Simulation summary

| compound | symmetry | system | theory | remark | result | observed |
|---|---|---|---|---|---|---|
| lithium niobite (LiNbO2) | - | +1.5% uniaxial strain along [1-100] | PET-OMAD-S (machine-learned potential) | - | strain energy 2.626 meV per atom; axial stress under uniaxial loading (tensile positive) 5.827 GPa | - |
| Nb4CrMoB4 | P4/m | on the lattice of Nb4CrFeB4 | PBEsol | - | avg. NN distance rNN 2.152 Å; ⟨d⟩ from the Mo site to its 12 NNs 2.608 Å | - |
| SnFe3 | #221 | - | HSE06 | doubtful | volume per atom 15 A^3/atom | SnFe3 (P63/mmc): volume 13.98 Å³/atom (diffraction) |
| AuAg2SnBi | #156 | - | r2SCAN | - | reflectance at 589 nm 80.45 %; index of refraction at 589 nm 1.661; Im(ñ) at 589 nm 5.187; index of refraction at 193 nm 0.797; Im(ñ) at 193 nm 1.674 | - |
| Mn2Ga2S5 | #164 | spins ferromagnetic | rev-vdW-DF2 | - | N(E) within ~0.4 eV of EF 0.306 states/eV per atom; spin polarisation near the Fermi level 3.82 %; maximum atom-resolved spin moment 4.039 Bohr magnetons | - |
| Sc3NiZn2 | P-3m1 | at 12 GPa | PBEsol+DMFT | - | maximum long-time d-shell magnetic moment in the paramagnetic phase 0.060 Bohr magnetons; maximum equal-time d-shell moment 1.020 Bohr magnetons; quasiparticle mass enhancement factor m*/mb 1.054 | - |
| Al2O3 | Pna21 | - | DD-r2SCANH | - | onset energy of strong light absorption (abs. coeff. 10/μm) 9.832 eV; reflectance at 589 nm 5.452 %; index of refraction at 589 nm 1.609; Im(ñ) at 589 nm 0.000; index of refraction at 193 nm 1.695; Im(ñ) at 193 nm 0.000 | Al2O3 (corundum): refractive index 1.768 (white sapphire) |
| BaMgIn3 | #119 | - | HSEsol | - | theoretical band gap 0.0 eV | - |
| Mg3Hg2S5 | #119 | - | PBEsol | doubtful | ⟨ε∞⟩ 6.120; directionally averaged long-wavelength refractive index 2.474 | - |
| MoCo5 | #65 | -3% biaxial strain in the (100) plane | PBEsol+DMFT | - | maximum long-time d-shell magnetic moment in the paramagnetic phase 0.503 Bohr magnetons; maximum equal-time d-shell moment 1.769 Bohr magnetons; quasiparticle mass enhancement factor m*/mb 1.750 | - |
| tetragonal yttrium oxyfluoride | - | - | PET-OMat-S (machine-learned potential) | without LO-TO splitting | highest-frequency Γ mode without LO–TO splitting 526 cm⁻¹ | - |
| In2SnS5 | #1 | - | PET-MAD-S 1.6 (machine-learned potential) | - | B0 18 GPa | - |
| ThSnTe3 | #11 | - | SCAN | - | ΔEf -0.9 eV atom⁻¹ | - |
| C5H6IN3O2 | #19 | at 1 GPa | HSE06+D3(BJ) | - | electron effective mass m* 7.01 mₑ | - |
| Fe2NiSn | #123 | on the lattice of Ir2NiSn | HSE06 | - | N(E) within ~0.2 eV of EF 0.350 states/eV per atom; spin polarisation near the Fermi level -29.13 %; maximum atom-resolved spin moment 3.235 Bohr magnetons | - |
| RbSbSeTe | #160 | on the lattice of KSbSeTe | PBEsol | doubtful | orientationally averaged effective hole mass (harmonic average) 0.563 mₑ | - |
| H4MnO2Cl2 | #12 | +3% uniaxial strain along [001] | r2SCAN | not the ground state | theoretical band gap 3.1 eV | - |
| NbMo3Se7Te | #156 | - | PET-MAD-S 1.6 (machine-learned potential) | doubtful: it includes the strain energy of another functional's geometry | ΔEf -0.7 eV atom⁻¹ | - |
| Na2IrBr5 | P4/mmm | - | MACE-MPA-0 (machine-learned potential) | without LO-TO splitting | highest-frequency Γ mode without LO–TO splitting 247 cm⁻¹ | - |
| Ti3VRu2Si4 | #38 | - | TM | - | N(E) within ~0.2 eV of EF 0.611 states/eV per atom; spin polarisation near the Fermi level 2.63 %; maximum atom-resolved spin moment 0.888 Bohr magnetons | - |
| SmSnO | #129 | on the lattice of LuSnO | r2SCAN | - | net magnetic moment μ 1.7 μ_B/atom | - |
| FeSi-type manganese monosilicide | - | - | MACE-MPA-0 (machine-learned potential) | - | volume per atom 12 A^3/atom | volume 11.82 Å³/atom (diffraction) |
| CsSrH3 | #221 | - | HSE06+D3(BJ) | - | theoretical Eg (direct) 3.865 eV | - |
| Co3Ni2 | #123 | - | r2SCAN+rVV10 | - | ΔEf 0.0 eV atom⁻¹ | - |